Simulation summary

crystal, space group, case, theory, remark, ω_max(Γ) [cm⁻¹], experiment
PtPdAl2, No. 225, -, DFT (PBEsol), without LO-TO splitting, 295, -
Li3VTe4, P-43m, -, DFT (PBEsol), without LO-TO splitting, 380, -
ordered PbSe0.75Te0.25, No. 160, -, r2SCAN meta-GGA, without LO-TO splitting, 170, -
stannite Cu2ZnSiTe4, -, "+1.5% uniaxial deformation along [110], cell otherwise fixed", PET-OMAD-S (machine-learned potential), without LO-TO splitting, 335, -
ScYTa2O8, No. 3, -, HSE06 hybrid DFT, without LO-TO splitting, 833, -
BaWF6, No. 225, -, r2SCAN meta-GGA, without LO-TO splitting, 633, -
Ge5C3, No. 8, -, HSE06 hybrid DFT, without LO-TO splitting, 949, -
In4Al2PBi5, P3m1, -, DFT (PBEsol), without LO-TO splitting, 295, -
Pb2CdSnSe4, No. 10, -, PET-OMAD-S (machine-learned potential), without LO-TO splitting, 146, -
Ba3Mg3Sb2AsH3, R3, -, vdW-DF-C09, without LO-TO splitting, 961, -
Ga2Sc2BN5, No. 44, constrained to the Ga2Al2BN5 lattice, HSE06 hybrid DFT, without LO-TO splitting, 1001, -
ordered Al0.5Ga0.5N, No. 160, biaxially strained by -1.6% in the (0001) plane, DFT (PBEsol), without LO-TO splitting, 793, -
BaCaIrAgN, No. 74, biaxially strained by +0.5% in the (001) plane, HSE06 hybrid DFT, without LO-TO splitting, 801, -
CuAlI4, No. 82, -, N12, without LO-TO splitting, 328, -
YRhPtZn, No. 216, -, DFT (PBEsol), without LO-TO splitting, 202, -
Na2LiRhH6, No. 164, biaxially strained by +0.8% in the (0001) plane, PET-MAD-S 1.6 (machine-learned potential), without LO-TO splitting, 1875, -
Hf4N2AsSb, No. 187, -, SevenNet-l3i5 (machine-learned potential), doubtful: it relaxed to a cell whose proportions differ from the given one's by over 8%; without LO-TO splitting, 418, -
InGa5B2Sb8, No. 160, "-3% uniaxial deformation along [11-20], cell otherwise fixed", DFT (PBEsol), without LO-TO splitting, 545, -
NaTbO2, No. 141, -, r2SCAN meta-GGA, without LO-TO splitting, 411, -
NbCoMo4, Cmmm, on the lattice of NbWMo4, SevenNet-l3i5 (machine-learned potential), without LO-TO splitting, 213, -
Ba4BiAsO8, Cmmm, -1.5% uniaxial strain along [100], DFT (PBEsol), without LO-TO splitting, 665, -
TiZn2Si, No. 123, biaxially strained by -1% in the (001) plane, r2SCAN meta-GGA, without LO-TO splitting, 354, -
Pb2Sn3HgS6, No. 8, -, r2SCAN meta-GGA, without LO-TO splitting, 278, -
K2AlGaTe4, No. 121, -, HSE06 hybrid DFT, without LO-TO splitting, 322, -
L12 NbRu3, -, +2% strain applied along the [001] axis, HSE06 hybrid DFT, without LO-TO splitting, 202, -
NiSe2, No. 164, "+2.4% (0001) biaxial strain, out-of-plane dimension fixed", r2SCAN+D3(BJ), without LO-TO splitting, 264, -
MoGe, No. 221, constrained to the MoSi lattice, PET-OMat-S (machine-learned potential), without LO-TO splitting, 232, -
CsCl-type RuSi, -, -, PET-OMAD-S (machine-learned potential), without LO-TO splitting, 241, -
2H-SiC, No. 186, +2.4% [11-20]/[1-100] shear strain, r2SCAN meta-GGA, without LO-TO splitting, 848, "unstrained SiC (3C (zinc blende), F-43m): highest zone-centre phonon = 797.5 cm⁻¹ (292 K, FTIR reflectance)"
MgCd2ZnSe4, R3m, -, SevenNet-0 (machine-learned potential), without LO-TO splitting, 270, -
Fe2BiSbO8, No. 71, +1.6% strain applied along the [100] axis, DFT (PBEsol), without LO-TO splitting, 684, -
MgY3O, Pm-3m, -, HSE06 hybrid DFT, without LO-TO splitting, 350, -